Task: estimate the r²SCAN result for potassium metagallate (space group R-3m).
Answer: atomic volume 12.1 Å³/atom
Measurements on KGaO2 (Pbca) find a volume of 15.07 Å³/atom (diffraction).

Q: What does r²SCAN+rVV10 give for double perovskite Cs2NaLuCl6 (no spin)?
A: The atomic volume is 29.4 Å³/atom.

Task: estimate the r²SCAN+rVV10 result for half-Heusler LiMgSb (space group F-43m).
Answer: atomic volume 24.1 Å³/atom

Q: What does r²SCAN give for Rb2PbF6 (space group P-3m1)?
A: The atomic volume is 17.5 Å³/atom.

Q: What does r²SCAN give for Re3Ni (space group P63/mmc)?
A: The atomic volume is 13.6 Å³/atom.

Q: What does r²SCAN+rVV10 give for ThRhSb (space group F-43m)?
A: The atomic volume is 24.8 Å³/atom.

Q: What does r²SCAN give for Zr2AuH2 (space group I4/mmm)?
A: The atomic volume is 13.5 Å³/atom.

Task: estimate the r²SCAN result for SrNiH3 (space group Pm-3m).
Answer: atomic volume 9.8 Å³/atom

Q: What does r²SCAN give for CeCoSi2 (space group Cmcm)?
A: The atomic volume is 16.6 Å³/atom.

Q: What does r²SCAN give for antiperovskite Lu3InN?
A: The atomic volume is 20.2 Å³/atom.
Experimentally, it has a volume of 20.39 Å³/atom (diffraction).

Task: estimate the r²SCAN result for Ta4FeGe (space group P4/mcc).
Answer: atomic volume 16.3 Å³/atom

Q: What does r²SCAN give for Nb4NiSi (space group P4/mcc)?
A: The atomic volume is 15.9 Å³/atom.